Computed values

PBE gives Co2Si in Fm-3m (spins ferromagnetic) a V/N of 12 Å3/atom. As measured, Co2Si (Pnma) has a volume of 10.89 Å³/atom (diffraction).

PBE gives PbGeCO in R3m a density of states N(E) averaged over approximately EF ± 0.2 eV of 0.078 states/eV per atom.